r²SCAN+SOC gives Ga3LaMg4 [P4/mmm] a volume per atom of 22.5 Å^3/atom. As measured, C5H12Cl2N2Pd (P212121) at ambient pressure has a volume of 10.13 Å³/atom (150 K, diffraction). rVV10 predicts that C5H12Cl2N2Pd [P2_12_12_1] (at 1.5 GPa) has a volume per atom of 9.1 Å^3/atom. DFT (r2SCAN) gives FeCoPd4Ni10 [C2/m] (+0.5% uniaxial strain along [010]) a volume per atom of 12.0 Å^3/atom. PET-OMat-S (machine-learned potential) predicts that CoFeB2 [Amm2] (+3% (100) biaxial strain) has a volume per atom of 8.1 Å^3/atom. EAM (force field) predicts that Mo5W2Ta [P4_2/mmc] has a volume per atom of 16.0 Å^3/atom. PET-OMat-S (machine-learned potential) predicts that B2Al2NP3 [P3m1] (-0.5% strain applied along the [11-20] axis) has a volume per atom of 13.5 Å^3/atom. PET-OMAD-S (machine-learned potential) gives SnGa3Co4 [P4/mmm] (+0.75% strain applied along the [100] axis) a volume per atom of 12.3 Å^3/atom. PET-MAD-S 1.6 (machine-learned potential) gives YAu2GaAl [P4/nmm] (+0.8% biaxial strain in the (001) plane) a volume per atom of 19.6 Å^3/atom.